| formula | space group | case | method | remark | theoretical band gap [eV] | experimental value |
|---|---|---|---|---|---|---|
| ordered In0.2Ga0.2Al0.6Sb | Cm | (010) facet, thickness t = 4.4 Å | hybrid DFT (HSE06) | - | 1.91 | - |
| AuMg4Pd5 | P4/mmm | - | mBEEF | - | 0.00 | - |
| ZrSn2S5Se | Cm | - | TASK | - | 1.21 | - |
| BaIrO6Sb | P312 | (11-20) facet, thickness t = 8.0 Å | HISS | doubtful: the gap is so narrow that the bands may be crossed or inverted | 0.09 | - |
| Ta6Mo | I4/mmm | (101) surface, 9.6 Å film | hybrid DFT (HSE06) | - | 0.00 | - |
| Co2Ni3 | C2/m | - | PBEsol+SOC | - | 0.00 | - |
| Y4Ni3RuGa | Cm | - | HSEsol | - | 0.00 | - |
| ordered In0.5Ga0.5P0.5Sb0.5 | Pmm2 | (100) facet, thickness t = 6.3 Å | hybrid DFT (HSE06) | - | 0.36 | - |
| Pb5CdS6 | C2/m | (100) surface, 10.1 Å film | EV93 | - | 1.32 | - |
| AlCo8 | I4/mmm | (110) facet, thickness t = 10.5 Å | PBEsol+DMFT | - | 0.00 | - |
| GaO | Immm | - | HISS | - | 3.76 | - |
| Cu3Sn | P63/mmc | - | HISS | - | 0.00 | Cu3Sn (Cmcm): band gap 0 eV (metallic, no gap) |
| O7SeTe2 | Pmn21 | 2D form, 2L | rVV10 | - | 2.81 | - |
| tristrontium dibismuthide | R-3c | - | DFT-PBEsol | - | 0.54 | - |
| Ag3B2GaO12Zn6 | I222 | - | Hartree-Fock | - | 10.54 | - |
| Bi3In4Sb | P-43m | - | GAM | - | 0.00 | - |
| La2HfZrPt2 | Ibam | (001) surface, 7.0 Å film | DFT-PBEsol | - | 0.00 | - |
| CdHg2Se3 | Cmc21 | - | hybrid DFT (HSE06) | - | 0.46 | - |
| Co4CuTi5 | P4/mmm | (110) facet, thickness t = 8.3 Å | DFT-PBEsol | - | 0.00 | - |
| BaSrRu2O6 | P63/mmc | - | TPSS | - | 0.00 | - |
| MgYPd | Pnma | (001) surface, 12.8 Å film | DFT (r2SCAN) | - | 0.00 | - |
| BiInMgSn | P4mm | (110) facet, thickness t = 7.3 Å | DFT (LDA) | - | 0.00 | - |
| Ag3Te | Pm-3m | - | DFT-PBEsol | - | 0.00 | - |
| BiFO3S | P21/m | (001) facet, thickness t = 12.9 Å | hybrid DFT (HSE06) | - | 3.97 | - |